First-principles data

compound  space group  functional  volume [Å³/atom]  observed
CsPa₃O₂N₄  P-3m1, #164  r2SCAN+rVV10  15.8  -
CsSc₉Te₁₂  P-31m, #162  r2SCAN+rVV10  32.9  -
Cr₆Sb₈O₂₅  P-1, #2  r2SCAN+U  12.3  -
Ba₆Mg₁₉Al₅  F-43m, #216  r2SCAN  28.5  -
LiAg₃Mg₄Zn₄Al₄O₁₆  P1, #1  r2SCAN  11.9  -
monoclinic Ga2S3  Cc  HSE06  22.1  volume = 21.34 Å³/atom (294 K, diffraction)
FeCr(PO4)2  C2/m  r2SCAN+U  10.6  -
Ag₃TiCl₆  P-31c, #163  r2SCAN  23.5  -
NaIrS₂  P-3m1, #164  r2SCAN  17.9  -
Bi₃SbTe₂  C2/c, #15  r2SCAN+rVV10  32.6  -
ZnAlON  P4₂/m, #84  r2SCAN  11.5  -
Nb₃Mo₇  C2/m, #12  r2SCAN  16.2  -
Cr3TeSe3  P63/m  r2SCAN  24.4  -
CrSn₄O₁₁  P-1, #2  r2SCAN+rVV10  12.8  -
GaGeH3CO3  P-31c  r2SCAN+D4  11.8  -
Cs₃Al₁₁O₁₈  P2₁/m, #11  r2SCAN+rVV10  12.3  -